{"formula": "Fe3CoMn3", "sg": "Cm", "case": "biaxially strained by -0.5% in the (100) plane", "xc": "GGA-PBEsol", "remark": "doubtful", "volume [Å³/atom]": 10.0}
{"formula": "Fe2AsBr", "sg": "P-6m2", "xc": "GGA-PBEsol", "volume [Å³/atom]": 16.4}
{"formula": "PdNi3Ge2Si2", "sg": "Pm", "case": "biaxially strained by +0.8% in the (100) plane", "xc": "PET-OMat-S (machine-learned potential)", "volume [Å³/atom]": 13.8}
{"formula": "demicheleite-(Cl) (BiSCl)", "xc": "DFT-LDA", "volume [Å³/atom]": 24.3, "observed": "volume 25.79 Å³/atom (diffraction)"}
{"formula": "In3AsSb2", "sg": "I-4m2", "case": "biaxially strained by +0.75% in the (100) plane", "xc": "MACE-MPA-0 (machine-learned potential)", "volume [Å³/atom]": 34.2}
{"formula": "SnIn", "sg": "Fd-3m", "xc": "GGA-PBEsol", "volume [Å³/atom]": 25.8}
{"formula": "Mg2TlAl", "sg": "F-43m", "xc": "PET-MAD-S 1.6 (machine-learned potential)", "volume [Å³/atom]": 22.3}
{"formula": "ordered PbTe0.75Se0.25", "sg": "Pm-3m", "xc": "PET-MAD-S 1.6 (machine-learned potential)", "volume [Å³/atom]": 33.9}
{"formula": "MgCdSe2", "sg": "R3m", "case": "+0.5% biaxial strain in the (10-10) plane", "xc": "GGA-PBEsol", "volume [Å³/atom]": 27.3}
{"formula": "LiIO3", "sg": "P63", "xc": "PET-OMat-S+D3(BJ) (machine-learned potential)", "volume [Å³/atom]": 12.9, "observed": "volume 13.44 Å³/atom (diffraction)"}
{"formula": "Mo4Se5Te3", "sg": "Pm", "xc": "PBE+D3(BJ)", "volume [Å³/atom]": 21.5}
{"formula": "Mo2SSeTe2", "sg": "P3m1", "case": "-1.5% biaxial strain in the (0001) plane", "xc": "SevenNet-0+D3(BJ) (machine-learned potential)", "volume [Å³/atom]": 21.1}
{"formula": "Pb3ZrTi2O9", "sg": "Pmm2", "case": "biaxially strained by -2% in the (100) plane", "xc": "GGA-PBEsol", "volume [Å³/atom]": 13.0}
{"formula": "CuPt-ordered GaP0.5As0.5", "sg": "R3m", "xc": "GFN1-xTB (tight binding)", "volume [Å³/atom]": 23.2}
{"formula": "Li2CuCl3", "sg": "P-3m1", "xc": "PET-OMAD-S+D3(BJ) (machine-learned potential)", "volume [Å³/atom]": 15.3}
{"formula": "ordered Ga0.75In0.25P", "sg": "R3m", "xc": "MACE-MPA-0+D3(BJ) (machine-learned potential)", "volume [Å³/atom]": 21.6}